First-principles data

[DFT-r2SCAN] Sr3Mg16 in P63/mmc: density ρ = 2.12 g/cm3, energy relative to competing phases = 4 meV per atom, atomisation energy per atom = 1.79 eV per atom, electronic density of states at the Fermi level N(E_F) = 0.39 per eV per atom
[DFT-r2SCAN] SmVO4 in I41/amd: cell volume per atom = 14.1 Å3/atom [observed: volume 13.89 Å³/atom (diffraction)]
[r²SCAN+U] CrP2O7 in P21: maximum local magnetic moment = 1.76 μ_B, μ_0M = 0.19 T, energy gain of the FM state over the most stable alternative spin configuration = 4 meV per magnetic atom
[DFT-r2SCAN] Sr2Cu2ZrS5 in C2/m: formation enthalpy = -1.65 eV per atom
[DFT-r2SCAN] Ag2CuSbO4 in P1, (011) surface: surface energy = 0.47 J m-2
[DFT-r2SCAN] DyPtAs in P63/mmc (remark: 4f moments left out): magnetic moment = 0.00 μ_B/atom
[HSE06+D3] CaZn2N2 in P-3m1: cell volume per atom = 11.8 Å3/atom
[DFT-r2SCAN] Sc16Mg16Al32F in Fmmm, no spin: cell volume per atom = 18.5 Å3/atom